Computed values

TiCoZn₂ in Fm3̄m / PBEsol / E_f: -0.14 eV/atom
BaSrRu₂O₆ in Fm3̄m / LDA (VWN) / density of states N(E) averaged over approximately EF ± 0.2 eV: 0.784 states/eV per atom / spin polarisation in the vicinity of the Fermi level: 7.21 % / largest on-site spin moment: 0.594 Bohr magnetons
InAs (indium monoarsenide) in Pmmn / HSE03 / calculated E_gap: 0.00 eV; vs lab value: InAs (cubic, F-43m): band gap 0.36 eV (300 K)
ordered Rb₀.₅Li₀.₅F in C2/c / PBEsol / volume per atom: 15.5 Å³ per atom; vs lab value: volume 15.92 Å³/atom (diffraction)
Ti₃W₂VN₆ in Amm2, at p = 4 GPa / PBE / volume per atom: 9.5 Å³ per atom
cubic aluminium nitride in F4̄3m, ε_biax = +1% in the (111) plane / PBE+D3(BJ)-ATM / volume per atom: 10.6 Å³ per atom; vs lab value: unstrained AlN (P63mc): volume 10.43 Å³/atom (diffraction)
HfZr₃Mo₂N₆ in P3̄m1 / PBE / E_f: -1.01 eV/atom
CsSnBr3 in Pm-3m, on the lattice of CsSnI3 / PBE+SOC / bulk modulus B: 7 GPa
NiCu in Pm3̄m / LDA / volume per atom: 10.4 Å³ per atom
Mg₂Zn₂S₃Se in P3m1, ε_biax = +2.4% in the (101̄0) plane / revPBE+SOC / electron effective mass m*: 0.20 mₑ
CaAl2HfO6 in R32 / SevenNet-l3i5 (machine-learned potential) / E_f: -3.06 eV/atom
Y₆ScGaN₈ in C2/m / LDA / calculated minimum vertical band gap: 0.504 eV
ZrLi in P4/nmm / rev-vdW-DF2 (remark: doubtful: it includes the strain energy of another functional's geometry) / E_f: 0.10 eV/atom
SrCaC₂O₆ in Pmc2₁ / CHGNet 0.3.0 (machine-learned potential) / volume per atom: 12.8 Å³ per atom; vs lab value: volume 12.24 Å³/atom (diffraction)
CdSnGe2O7 in C2 / r2SCAN / volume per atom: 13.0 Å³ per atom
W₃VS₈ in Pmm2 / LDA / density of states N(E) averaged over approximately EF ± 0.4 eV: 0.234 states/eV per atom